First-principles data

RPA@r²SCAN run on CaCo3B2 (space group P6/mmm) finished: enthalpy of formation = -0.17 eV per atom
MACE-MPA-0 (machine-learned potential) run on LiNbO3-type MgTiO3, (10-10) plane strained biaxially by +1% finished: cell volume per atom = 10.7 Å3/atom; vs measured: unstrained MgTiO3 (R-3): volume 10.25 Å³/atom (diffraction)
LDA (VWN) run on Cs2La2SSe3 (space group P3m1) finished: electron effective mass = 0.62 m_0
DFT-HSE06 run on Mg2HgZnTeS3 (space group Cm) (remark: doubtful: it includes the strain energy of another functional's geometry) finished: Mg2HgZnS4–Mg2HgZnTe4 mixing energy (I-42m endmembers as reference) = 28.52 meV/atom
DFT-r2SCAN run on In2S (space group P-3m1) finished: cell volume per atom = 25.5 Å3/atom
DFT (LDA) run on MgZnAg2 (space group Fm-3m) finished: calculated bandgap = 0.00 eV
DFT-PBEsol run on Pd2B (space group Pnnm), (100) plane strained biaxially by -3.6% (remark: without LO-TO splitting) finished: highest optical phonon frequency at Γ = 632 1/cm
DFT-PBEsol run on Co2Zn2Si (space group P-3m1), at the lattice parameters of Co2Al2Si finished: DOS within ~0.2 eV of EF = 0.562 states/eV per atom, intraband plasma frequency ωp (isotropic average) = 4.485 eV, free-carrier plasma energy in the ab plane = 5.068 eV, c-axis Drude plasma frequency = 2.996 eV, ρ × λ (directional average) = 13.15 10⁻¹⁶ Ω m², ρ0λ within the basal plane = 10.42 10⁻¹⁶ Ω m²